In3N2As (Imm2) by GGA-PBEsol → V/N 18.8 Å³ per atom
CdZnSeTe (P3m1, no. 156), +1.6% axial strain in the [11-20] direction by SevenNet-0 (machine-learned potential) → V/N 29.9 Å³ per atom
IrSn2 (Fm-3m, no. 225) by PET-MAD-S 1.6 (machine-learned potential) → V/N 21.6 Å³ per atom [experimental value: volume 21.22 Å³/atom (diffraction)]
NaBaNbBiO6 (F-43m, no. 216), at a pressure of 8 GPa by GGA-PBE → V/N 14.4 Å³ per atom
alpha-GaPO4 by GGA-PBE → V/N 13.6 Å³ per atom [experimental value: volume 12.74 Å³/atom (293 K, diffraction)]
Fe2Ni (Fd-3m, no. 227) by GGA-PBE → V/N 11.7 Å³ per atom
CaMgAsI (Pmm2), +1.5% biaxial strain in the (001) plane by MACE-MPA-0 (machine-learned potential) → V/N 36.9 Å³ per atom
HfVO4 (P2_1/c, no. 14), +1.6% axial strain in the [010] direction by GGA-PBEsol → V/N 11.0 Å³ per atom
Ba2ZrTiO6 (P4mm) by MACE-MPA-0+D3(BJ) (machine-learned potential) → V/N 14.1 Å³ per atom
HfMnGe (P-62m, no. 189), +1.5% axial strain in the [0001] direction by GGA-PBEsol → V/N 15.5 Å³ per atom
Sr2SnTiO6 (Pmm2) by GGA-PBEsol → V/N 12.7 Å³ per atom
Zr3TiO6Te2 (Pm, no. 6), +1.6% (010) biaxial strain by GGA-PBE → V/N 17.7 Å³ per atom
GeSn2N4 (I-42d, no. 122), at a pressure of 8 GPa by GGA-PBE → V/N 12.4 Å³ per atom
Li6AsO5Cl (F-43m, no. 216), +2.25% (001) biaxial strain by SevenNet-l3i5 (machine-learned potential) → V/N 12.2 Å³ per atom
SnGe7 (P-43m, no. 215) by GGA-PBE → V/N 25.4 Å³ per atom
Be5Zn (P6/mmm, no. 191) by PET-OMAD-S (machine-learned potential) → V/N 9.2 Å³ per atom
TaNbCN (P3m1, no. 156), -2.4% axial strain in the [0001] direction by r²SCAN → V/N 11.0 Å³ per atom
Sr2AlNbO6 (P4/mmm, no. 123) by CHGNet 0.3.0+D3(BJ) (machine-learned potential) → V/N 12.3 Å³ per atom
Zn4SSe2Te (P3m1) by Stillinger-Weber (force field) → V/N 23.7 Å³ per atom
BaLaBi (I4/mmm, no. 139) by PBE+D4 → V/N 39.2 Å³ per atom
MnZnS2 (Cm, no. 8), -1% (010) biaxial strain by PET-OMat-S (machine-learned potential) → V/N 20.9 Å³ per atom
CuPF4 (R-3m) by SevenNet-0 (machine-learned potential) → V/N 11.9 Å³ per atom
NiAs-type MoN by PBE+D3(BJ) → V/N 9.8 Å³ per atom [experimental value: MoN (P63mc): volume 10.01 Å³/atom (diffraction)]
Mn2FeNi (P4/mmm, no. 123) by GGA-PBE (remark: doubtful) → V/N 10.5 Å³ per atom
Ti2Ta2Ir5Ni (P4mm, no. 99) by GGA-PBEsol → V/N 14.8 Å³ per atom
Nb6CoCu (Pm-3, no. 200), +1.6% axial strain in the [001] direction by r²SCAN → V/N 16.5 Å³ per atom
hcp Re (P6_3/mmc, no. 194), +1% (11-20) biaxial strain by GGA-PBE → V/N 15.1 Å³ per atom [experimental value: unstrained Re (P63/mmc): volume 14.71 Å³/atom (diffraction)]
MgSn3O4 (P4mm, no. 99) by rev-vdW-DF2 → V/N 17.9 Å³ per atom
ZnSe (Fm-3m) by MACE-MPA-0 (machine-learned potential) → V/N 19.2 Å³ per atom [experimental value: ZnSe (F-43m): volume 22.55 Å³/atom (diffraction)]
Fe3Co2Ni7 (Pmmm, no. 47), -1% (001) biaxial strain by EAM (force field) → V/N 11.1 Å³ per atom
ZrNi6Si6 (P6/mmm, no. 191) by PET-OMat-S (machine-learned potential) → V/N 12.3 Å³ per atom
SnAs2O7 (P2_1/c, no. 14) by LDA → V/N 12.8 Å³ per atom